DFT results

Formula; Symmetry; experiment; Functional; Result
Zr5ZnSi3; P6_3/mcm; -; r2SCAN meta-GGA; "interband imaginary permittivity ε″ at 0.5 eV 57; interband imaginary permittivity ε″ at 0.75 eV 28; interband imaginary permittivity ε″ at 1 eV 23; interband imaginary permittivity ε″ at 1.25 eV 23; interband imaginary permittivity ε″ at 1.5 eV 20; interband imaginary permittivity ε″ at 2 eV 18"
BaCoO2; P3121; -; HSE06 hybrid DFT; computed band-gap energy 2.76 eV
Y3Ni2Zn; P4/mmm; -; r2SCAN meta-GGA; ΔEf -0.34 eV per atom
URu3B2; P6/mmm; -; r2SCAN meta-GGA; "Vzz at the Ru nucleus -6.09 ×10²¹ V/m²; quadrupole asymmetry parameter for ruthenium 0.96; Ru quadrupolar coupling constant CQ (absolute value) 67.8 MHz; frequency of the uppermost Ru NQR line 18.1 MHz; Vzz at the B nucleus -0.08 ×10²¹ V/m²; quadrupole asymmetry parameter for boron 0.00"
lithium iron arsenide (LiFeAs); P4/nmm; bulk modulus = 57.3 GPa (powder, X-ray diffraction in a helium-loaded diamond anvil cell); r2SCAN meta-GGA; "slope of ln(magnetic moment) vs. ln(volume) 0.48; inverse volume compressibility 50.6 GPa"
Ca5Al2Si3O14; C2/c; -; r2SCAN meta-GGA; elastic constant C46 -24.1 GPa
La2MnZnAs2O2; P-4m2; -; r2SCAN meta-GGA; "B/G ratio 1.73; longitudinal wave velocity 4.60 km/s; shear wave velocity 2.63 km/s; mean sound speed 2.92 km/s; Debye temp. 325 K; theoretical minimum κL 0.77 W m-1 K-1"
AgPdO2; I4_122; -; r2SCAN meta-GGA; magnetic moment per atom 0.00 μ_B/atom
Y4MgTe5; I4/m; -; r2SCAN+rVV10; "wavelength at the reflectance minimum 520 nm; reflectance at the dip minimum 11 %"
Rb2Sn2(NH3); P2_1/c; -; r2SCAN+rVV10; computed lowest direct bandgap including spin-orbit interaction 1.47 eV
C9H16N2O3; P-1; -; r2SCAN+rVV10; ΔEf -0.34 eV per atom
Ti; Cmcm; Ti (α (hcp), P63/mmc): bulk modulus = 108.4 GPa (293 K); r2SCAN meta-GGA; bulk modulus K 101 GPa